[HSE06] BaCa2NP (space group P4/mmm), P = 4.5 GPa: calculated VBM–CBM gap = 0.43 eV
[LAK] BaIrAlO6 (space group P-31m) (remark: doubtful: it includes the strain energy of another functional's geometry): energy difference ΔE with respect to the P312 ordered configuration = 200.8 meV/atom
[PBEsol] Li2ZnTi3O8 (space group P213): static dielectric constant = 30.5 [observed: Li2ZnTi3O8 (alloy, P4332): static permittivity 25.6 (microwave dielectric measurement)]
[PBEsol] CoNi3Si8 (space group Cmmm), +0.75% biaxial strain in the (010) plane: N(E) within ~0.4 eV of E_F = 0.207 states/eV per atom, strain energy E_s = 0.933 meV/atom, direction-averaged in-plane stress σ_ip (positive for tension) = 1.458 GPa
[PET-OMat-S (machine-learned potential)] V3Ta2Al (space group P4/mmm): single-crystal elastic constant C44 = 56.89 GPa, Hill-averaged Poisson ratio = 0.341, speed of sound (longitudinal, polycrystalline) = 4.947 km s⁻¹, polycrystalline transverse sound velocity = 2.429 km s⁻¹, θ_D from the mean sound velocity = 325.8 K
[PBEsol] IrNiPd4 (space group Amm2), biaxially strained by -1.5% in the (001) plane: cell length a = 4.377 angstrom, unit-cell parameter b = 2.659 angstrom, lattice constant c = 14.14 angstrom, D_calc = 13.65 g/cm³, mean nearest-neighbour distance = 2.659 angstrom, min. Ir–1NN distance = 2.659 angstrom
[r2SCAN] Pt2RuNiSi4 (space group Pm): mean atomic volume = 14.0 Å3/atom
[r²SCAN+rVV10] Pb5GeO8 (space group P-1), biaxially strained by +2% in the (001) plane (remark: doubtful): harmonic mean of the directional hole effective masses = 1.896 m_e
[Stillinger-Weber (force field)] CdHgZn2S4 (space group Pm): lowest optical-branch frequency at the BZ center (negative for an imaginary mode) = 70.12 cm^-1
[PET-OMat-S (machine-learned potential)] V2Pt3Zn (space group P4/mmm): compression modulus = 205 GPa
[PET-OMat-S (machine-learned potential)] LuNi5 (space group P6/mmm): mean atomic volume = 13.2 Å3/atom [observed: volume 13.39 Å³/atom (diffraction)]
[RS-DDH] RbFeF6 (space group R-3): max. atomic spin moment m_s = 2.845 μ_B
[PBEsol] CsFeF6 (space group R-3m): net spin moment = 0.38 Bohr magnetons per atom
[PBEsol] HfFeZn4 (space group F-43m): cell length a = 6.905 angstrom, D_calc = 10.00 g/cm³, mean nearest-neighbour distance = 2.573 angstrom
[MACE-MPA-0 (machine-learned potential)] HfMn2AsP (space group I4mm) (remark: doubtful: it relaxed to a cell whose proportions differ from the given one's by over 8%): energy difference ΔE with respect to the P4/mmm ordered configuration = 24.08 meV/atom
[HSE06] famatinite-type In3GaAs4, under uniaxial strain of +1.5% in the [001] direction: calculated VBM–CBM gap = 0.48 eV [observed: unstrained In3GaAs4 (alloy, F-43m): band gap 0.57 eV (13 K, photoluminescence)]
[PBEsol] Ti8AgPdZn2 (space group I4/mmm): mean atomic volume = 15.9 Å3/atom
[PET-OMat-S (machine-learned potential)] Zn2MnWO6 (space group P21/c): θ_D from the mean sound velocity = 458.0 K
[MS1] MoN (space group Pnma): mean atomic volume = 10.1 Å3/atom [observed: MoN (P63mc): volume 10.01 Å³/atom (diffraction)]
[r2SCAN] Sn4Ge4SeSTe6 (space group Pm), +2% biaxial strain in the (001) plane: mean atomic volume = 28.5 Å3/atom
[r2SCAN] CaSi2 (space group P42/mnm): mean atomic volume = 31.8 Å3/atom [observed: CaSi2 (P-3m1): volume 22.25 Å³/atom (diffraction)]
[PET-OMat-S+D3(BJ) (machine-learned potential)] NbI5 (space group P-1): mean atomic volume = 37.3 Å3/atom [observed: volume 37.95 Å³/atom (diffraction)]
[r²SCAN+rVV10] Nb2SnReSe8 (space group Cm), under uniaxial strain of +0.75% in the [010] direction: d_max from Se to its first coordination shell = 2.734 angstrom, mean transverse normal strain = -0.234 %
[LDA] chalcopyrite ZnSnSb2, uniaxial [100] strain of +3%, laterally clamped: strain energy E_s = 6.077 meV/atom, σ (uniaxial, tension positive) = 2.129 GPa
[r2SCAN] W4NiGaS8 (space group F-43m): compression modulus = 140 GPa
[PBEsol] In7GaP5Sb3 (space group R3m), +1.5% biaxial strain in the (0001) plane: calculated VBM–CBM gap = 0.00 eV
[r²SCAN50] Rb2AgCuTe2 (space group P-6m2): calculated VBM–CBM gap = 3.67 eV
[HSE06] AgZnTe2 (space group I-42d), under uniaxial strain of +1.5% in the [110] direction: N(E) within ~0.2 eV of E_F = 0.567 states/eV per atom
[LDA] CuMn2InS4 (space group I-42m): conduction-band effective mass = 0.29 m_e
[r2SCAN] Ru3Ni2GeSi4 (space group Amm2), on the lattice of Co3Ni2GeSi4: mean nearest-neighbour distance = 2.363 angstrom, mean distance d_avg of the 14 nearest atoms from the Ru site = 2.608 angstrom
[SG4] SnPb2Si13 (space group P-42m), +1.2% biaxial strain in the (001) plane: mean atomic volume = 22.8 Å3/atom
[MACE-MPA-0 (machine-learned potential)] Co4Ni3Ag (space group P2/m): compression modulus = 190 GPa